{"formula": "Mn2PdN", "sg": "C2/m", "case": "C substituting for N, 1 in 8", "xc": "HSE12s", "total magnetization of the cell [μ_B]": 0.635, "maximum spin magnetic moment on a single atom [μ_B]": 3.842}
{"formula": "Sr2CoWO6(100) slab", "sg": "#87", "case": "11.0 Å thin film", "xc": "HISS", "remark": "not the ground state", "net magnetic moment μ [Bohr magnetons per atom]": 0.30}
{"formula": "LaRu2Zn2C", "sg": "#123", "case": "B_C defect, 1 in every 4 substituted", "xc": "SOGGA", "remark": "doubtful: it includes the strain energy of another functional's geometry", "substitution energy [eV]": -0.43}
{"formula": "ordered Fe2Ga0.5Al2.5", "sg": "#123", "case": "Li_Ga defect, 1 in every 4 substituted", "xc": "DFT-PBEsol", "substitution energy [eV]": -0.77}
{"formula": "YMoN3", "sg": "Ama2", "xc": "HSEsol", "calculated band gap [eV]": 1.99}
{"formula": "ordered Ba2CaSn0.5Ge0.5Te4", "sg": "#12", "xc": "MACE-MPA-0 (machine-learned potential)", "compression modulus [GPa]": 36}
{"formula": "AsS2", "sg": "#4", "experiment": "a = 7.916, b = 9.937, c = 7.118 Å (on the paper's own axes)", "xc": "rVV10", "unit cell dimension a [angstrom]": 7.211, "lattice constant b [angstrom]": 10.07, "length of lattice vector c [angstrom]": 7.954, "β (conventional cell) [degrees]": 106.1}
{"formula": "ordered Ta0.25Nb0.75Rh3", "sg": "#229", "xc": "DFT (r2SCAN)", "formation energy from the elements [eV/atom]": -0.59}